{"compound": "NbSeS2", "space_group": "P2_1/m, No. 11", "method": "r2SCAN+rVV10", "average volume per atom [A^3/atom]": 19}
{"compound": "Ca4N2S", "space_group": "Fd-3m, No. 227", "method": "r²SCAN", "average volume per atom [A^3/atom]": 21}
{"compound": "Li2BeSbH", "space_group": "P3m1, No. 156", "method": "HSE06", "average volume per atom [A^3/atom]": 16}
{"compound": "NaLi2BO3", "space_group": "Imm2, No. 44", "method": "r²SCAN", "average volume per atom [A^3/atom]": 9, "measured": "NaLi2BO3 (P21/c): volume 9.78 Å³/atom (diffraction)"}
{"compound": "Sr2FeRuO4", "space_group": "I4/mmm", "method": "r²SCAN", "average volume per atom [A^3/atom]": 14}
{"compound": "Cs3Ge2I2Cl5", "space_group": "I4/mmm, No. 139", "method": "r2SCAN+rVV10", "average volume per atom [A^3/atom]": 34}
{"compound": "PtSn3S2", "space_group": "R32, No. 155", "method": "r²SCAN", "average volume per atom [A^3/atom]": 22}
{"compound": "BaMg2PbSn", "space_group": "P4/nmm, No. 129", "method": "r2SCAN+rVV10", "average volume per atom [A^3/atom]": 29}
{"compound": "NaZnP", "space_group": "P4/nmm, No. 129", "method": "PBEsol", "average volume per atom [A^3/atom]": 18}
{"compound": "monoclinic InTaO4", "method": "optB86b-vdW", "average volume per atom [A^3/atom]": 12, "measured": "volume 11.98 Å³/atom (diffraction)"}
{"compound": "MoBeGa2", "space_group": "I4/mmm, No. 139", "method": "r²SCAN", "average volume per atom [A^3/atom]": 13}
{"compound": "Li3NiMoO5", "space_group": "P-1, No. 2", "method": "r2SCAN+U", "average volume per atom [A^3/atom]": 9}
{"compound": "YTeCl", "space_group": "Pmmn, No. 59", "method": "HSE06+D3", "average volume per atom [A^3/atom]": 31}
{"compound": "L12 MnZn3", "space_group": "Pm-3m, No. 221", "method": "r²SCAN", "average volume per atom [A^3/atom]": 14, "measured": "volume 14.38 Å³/atom (diffraction)"}
{"compound": "Rb2Zn3Te4", "space_group": "Ibam, No. 72", "method": "HSE06", "average volume per atom [A^3/atom]": 34}
{"compound": "TaWO5(ClO2)", "space_group": "P-1, No. 2", "method": "r2SCAN+rVV10", "average volume per atom [A^3/atom]": 14}
{"compound": "NaPd3H", "space_group": "Pm-3m, No. 221", "method": "PBE", "average volume per atom [A^3/atom]": 14}
{"compound": "ThPb3", "space_group": "Pm-3m, No. 221", "method": "r2SCAN+rVV10", "average volume per atom [A^3/atom]": 29, "measured": "volume 28.68 Å³/atom (diffraction)"}
{"compound": "NaCdAs", "space_group": "Pca2_1, No. 29", "method": "r²SCAN", "average volume per atom [A^3/atom]": 26, "measured": "NaCdAs (Pnma): volume 22.71 Å³/atom (diffraction)"}
{"compound": "BiSbCl4", "space_group": "P2_1, No. 4", "method": "r2SCAN+rVV10", "average volume per atom [A^3/atom]": 29}
{"compound": "KSbSe2", "space_group": "Cc, No. 9", "method": "r2SCAN+rVV10", "average volume per atom [A^3/atom]": 33, "measured": "KSbSe2 (P-1): volume 30.48 Å³/atom (diffraction)"}
{"compound": "Ra8HfSn3O16", "space_group": "I4/mmm", "system": "no spin", "method": "r²SCAN", "average volume per atom [A^3/atom]": 17}
{"compound": "Na4Mg5Se5Cl4", "space_group": "Pmn2_1, No. 31", "method": "r²SCAN", "average volume per atom [A^3/atom]": 26}
{"compound": "KIO3", "space_group": "R3, No. 146", "method": "r²SCAN", "average volume per atom [A^3/atom]": 18, "measured": "KIO3 (P1): volume 17.76 Å³/atom (diffraction)"}